At the HSE06 with spin-orbit coupling where it matters, averaged at 300 K level, tetragonal trizinc diphosphide (carriers: both) shows an average hole effective mass (HSE06) of 0.46 mₑ. At the r2SCAN+D4 level, YCAt (#12) shows a formation energy from the elements of -0.91 eV/atom. At the r2SCAN meta-GGA level, AgBi3O6 (#14) shows a formation energy from the elements of -0.97 eV/atom. At the r2SCAN meta-GGA level, HgCd3 (#221) shows a net magnetic moment μ of 0.00 Bohr magnetons per atom. At the r2SCAN meta-GGA level, Sr2BiSnO6 (#14) shows a V/N of 14.4 Å³/atom. At the r2SCAN+rVV10 level, Co3Se4 (C2/m) shows a V/N of 16.6 Å³/atom. As measured, it has a volume of 16.40 Å³/atom (diffraction). At the HSE06 hybrid DFT level, ZrTiCl2 (#160) (remark: without spin-orbit coupling) shows a theoretical band-gap energy of 0.00 eV. At the r2SCAN meta-GGA level, InSn2Sb (R3m) shows a V/N of 35.4 Å³/atom. At the r2SCAN meta-GGA level, the (110) surface of VMn2Co3Ge3 (Pnma) shows a work function φ of 4.31 eV. According to HSE06, on the structure from r2SCAN+U, of the electrons alone, at long wavelengths, Ti8O13 (R-3) has a double refraction of 0.047 and a n of 2.307. At the phonons alone in r2SCAN, at 300 K level, TiP (titanium(III) phosphide) (#194) (spin-orbit: if heavy) shows an electron-phonon resistivity ρe-ph at T = 300 K of 27.27 μΩ·cm and a conduction-electron mean free path at 300 K calculated with r2SCAN plus any correction for spin-orbit interaction of 8.5 nm. At the r2SCAN meta-GGA level, BeW3O7(10-12) (#173) (remark: may be polar) shows a surface energy of 1.86 J m-2. At the r2SCAN meta-GGA level, La6AgIn3Te14 (#143) shows a net magnetic moment μ of 0.00 Bohr magnetons per atom. At the r2SCAN+U level, Ca2FeMo3O12 (C2/c) shows a formation energy from the elements of -2.37 eV/atom. According to r2SCAN+rVV10, GaAl2Si2As3 (P63mc) has a crystallographic density Dx of 3.82 g/cm3, a formation energy ΔEcp relative to the most competing phases of 40 meV per atom and a cohesive energy per atom of 4.04 eV/atom. At the r2SCAN meta-GGA level, Mn3Co8Si5(210) (#221) shows a surface energy of 2.51 J m-2. At the r2SCAN meta-GGA level, Sc2ZrN3 (#164) shows a net magnetic moment μ of 0.00 Bohr magnetons per atom. According to r2SCAN meta-GGA, Mn3FeGe4 (#146) (remark: the magnetic order is undecided) has a largest site-resolved magnetic moment of 2.79 μ_B, a magnetic polarization J of 1.01 T, an abs((N_↑ − N_↓)/(N_↑ + N_↓)) at EF of 7 % and a FM stabilisation energy against the most favourable competing order of 3 meV per magnetic atom. At the r2SCAN meta-GGA level, Ti2WTl (#225) shows a G of 50 GPa and a Young modulus of 137 GPa. According to r2SCAN meta-GGA, ZrN (zirconium(III) nitride) (#166) has a crystallographic density Dx of 7.24 g/cm3, a formation energy ΔEcp relative to the most competing phases of 33 meV per atom, a cohesive energy per atom of 7.15 eV/atom and a DOS at EF of 0.34 per eV per atom. Experimentally, ZrN (Fm-3m) has a density of 7.1 g/cm³. Experimentally, ZrN (NaCl type, Fm-3m) has a cohesive energy of 7.52 eV per atom. At the r2SCAN meta-GGA level, CaBe2Zn9(301) (#141) shows a surface energy of 1.30 J m-2. At the HSE06 hybrid DFT level, TiSnO3 (#163) (carriers: holes) shows a mh* in the lightest direction (HSE06) of 0.48 mₑ, a largest principal hole effective mass (HSE06) of 0.49 mₑ, a hole density-of-states effective mass (HSE06) of 0.47 mₑ, an assured m*_DOS,h (HSE06) of 0.47 mₑ, a Nv*K* for holes (HSE06) of 1.0 and an assured valence-band Fermi surface complexity factor Nv*K* from HSE06 of 1.0. At the r2SCAN, of the electrons alone, at long wavelengths level, GaVO4 (gallium orthovanadate) (#7) shows a double refraction of 0.013 and a n of 1.682. At the r2SCAN+rVV10 level, the (321) facet of NF3 (trifluoramine) (#220) shows a surface energy of 0.07 J m-2. According to r2SCAN+rVV10, MgSi2B2 (#164) has a V/N of 12.2 Å³/atom. At the r2SCAN meta-GGA level, Cs2BaSb (#216) shows a polarization contrast in reflectance at 555 nm of 0 points. At the HSE06, of the electrons alone, at long wavelengths level, Pb4Zr3TiO12 (Cm) shows a double refraction of 0.083 and a n of 2.280. At the Boltzmann equation in PET-MAD, on a structure that the potential relaxed and DFT didn't level, Rb2Na2GaAl3Bi4Sb12 (Pm) (temperature: 300) shows a relative coherence contribution to the lattice thermal conductivity at 300 K (BTE, machine-learned potential) of 19.07 %, a relative contribution of four-phonon processes to the scattering of heat-carrying modes at 300 K, from the Boltzmann transport equation with a machine-learned potential of 19.6 %, a mean free path above which phonons carry half of the heat at 300 K (Boltzmann transport, machine-learned potential) of 7.1 nm, an a-axis lattice thermal conductivity at 300 K (BTE, machine-learned potential) of 0.28 W/m·K, a b-axis lattice thermal conductivity at 300 K (machine-learned interatomic potential, phonon BTE) of 0.99 W/m·K and a phonon thermal conductivity along the c axis at 300 K from the BTE with an ML potential of 0.28 W/m·K. At the r2SCAN+rVV10 level, LiBiSnS4(100) (#126) shows a surface energy of 0.32 J m-2. At the vdW-DF3-opt2 level, GeTa2SbS4 (P-3m1) shows a formation energy from the elements of -0.82 eV/atom. According to r2SCAN+U, Y3Cu8MgO16 (#1) has a V/N of 10.6 Å³/atom. At the a fit to the RPA's screening (on r2SCAN's bands) level, wurtzite-stannite Cu2MgSiSe4 shows a screening wave vector of 1.22 Å⁻¹.